Simulation summary

At the r²SCAN+rVV10 level, MoPt3P5 (P-3) shows a theoretical band gap of 0.00 eV.
At the DFT-r2SCAN level, Na₂NiSiO₄ (No. 10) shows a theoretical band gap of 2.91 eV.
According to DFT-HSE06, Na6P4O10·4H2O (P-1) has a theoretical band gap of 4.98 eV.
Experimentally, Ti2O3 (α, R-3c) has a band gap of 0.1 eV (approximate value). According to r²SCAN+U, Ti₂O₃ (No. 15) has a theoretical band gap of 0.86 eV.
At the r²SCAN+rVV10 level, Rh₂SiSe₅ (No. 2) shows a theoretical band gap of 0.20 eV.
According to DFT-HSE06, BaSb₂F₁₂ (No. 2) has a theoretical band gap of 7.38 eV.
At the DFT-HSE06 level, Ba₂AlSi₂O₇Cl (No. 100) shows a theoretical band gap of 6.52 eV.
At the DFT-HSE06 level, Cu3GeO5 (P-1) shows a theoretical band gap of 3.34 eV.
At the DFT-HSE06 level, ordered Cr₂Se₀.₅S₂.₅ (No. 5) shows a theoretical band gap of 1.25 eV.
At the DFT-r2SCAN level, Be₃In₂O₄ (No. 115) shows a theoretical band gap of 0.00 eV.
Experiment gives Bi2Te3 (R-3m) a band gap of 0.17 eV (rhombohedral tetradymite). According to DFT-HSE06, tellurobismuthite (Bi₂Te₃) has a theoretical band gap of 0.86 eV.
According to r²SCAN+rVV10, ScAlZrSe₅ (No. 186) has a theoretical band gap of 0.64 eV.
According to DFT-HSE06, Si3O5NH (Cm) has a theoretical band gap of 6.46 eV.
According to DFT-HSE06, NaLiPdSe₂ (No. 36) has a theoretical band gap of 1.46 eV.
At the r²SCAN+rVV10 level, W₃O₃I₅ (No. 14) (NSP calculation) shows a theoretical band gap of 0.66 eV.
According to DFT-r2SCAN, Y2Si5 (Pmmn) has a theoretical band gap of 0.00 eV.
According to GW (G0W0@r²SCAN), MgBeTe₂ (No. 122) (start: r²SCAN) has a theoretical band gap of 3.54 eV.
At the DFT-r2SCAN level, ZnSi₂O₅ (No. 14) shows a theoretical band gap of 4.07 eV.
At the r²SCAN+U level, Y2NiSiO6 (I41/acd) shows a theoretical band gap of 4.05 eV.
At the DFT-r2SCAN level, ThAlSi2 (P-6m2) shows a theoretical band gap of 0.00 eV.
According to DD-r²SCANH, BeSiO₃ (No. 167) has a theoretical band gap of 10.03 eV.
At the r²SCAN+U level, LaMnF6 (P42/m) shows a theoretical band gap of 2.27 eV.
At the DFT-r2SCAN level, ZnWN₂ (No. 186) shows a theoretical band gap of 0.00 eV.
According to r²SCAN+rVV10, BiSc₃F₆ (No. 63) has a theoretical band gap of 0.00 eV.